DFT results

Within LAK, Al3Pt2 (space group P-3m1) (-1% [11-20] uniaxial strain) is found to have a theoretical E_gap of 0.00 eV.
Within HSE06 hybrid DFT, In4B3P7 (space group Imm2) is found to have a theoretical E_gap of 1.11 eV.
Na2CaMnP2O8 (space group P-3m1) was studied in DFT (PBEsol), where its E_form equals -2.38 eV per atom.
Within r2SCAN meta-GGA, TaAu3Se4 (space group Imm2) is found to have a ΔE relative to the P-43m configuration of 109.6 meV per atom.
Within r²SCAN+D3(BJ), Hf3PtTe8 (space group P-3m1) is found to have a calculated density of 8.268 g/cm3, an average nearest-neighbor distance ⟨dNN⟩ of 2.829 Å, a lattice parameter along the a axis of 3.980 Å, a c of 25.64 Å and an average of the 3 shortest interatomic distances from the Te site of 2.830 Å.
Within DFT (PBEsol), Pb3Te2Br2 (space group C2/m) ((001) plane strained biaxially by -1.5%) is found to have a theoretical E_gap of 1.02 eV.
Within PET-MAD-S 1.6 (machine-learned potential), InGa3As3Sb (space group P3m1) is found to have a mean atomic volume of 25.8 Å^3/atom.
Within PET-OMat-S (machine-learned potential), SrMnP2 (space group I4/mmm) (at 1.5 GPa) is found to have a mean atomic volume of 18.7 Å^3/atom.
Within rVV10, C2H6Cd (space group P21/c) (remark: doubtful) is found to have a directional harmonic mean hole mass ⟨1/mh*⟩⁻¹ of 1.432 m_0.
C14H12N2O4 (space group P-1) ((001) plane strained biaxially by +1.6%) was studied in PET-OMAD-S+D3(BJ) (machine-learned potential), where its mean atomic volume equals 9.0 Å^3/atom. Measurements on unstrained C14H12N2O4 (P-1) find a volume of 9.71 Å³/atom (173 K, diffraction).
Cu2AgScF8 (space group I-4) ((001) plane strained biaxially by +2.4%) was studied in HSE06 hybrid DFT, where its mean atomic volume equals 12.8 Å^3/atom.
Mo4TaS6Se4 (space group P3m1) was studied in rev-vdW-DF2, where its E_form equals -0.71 eV per atom.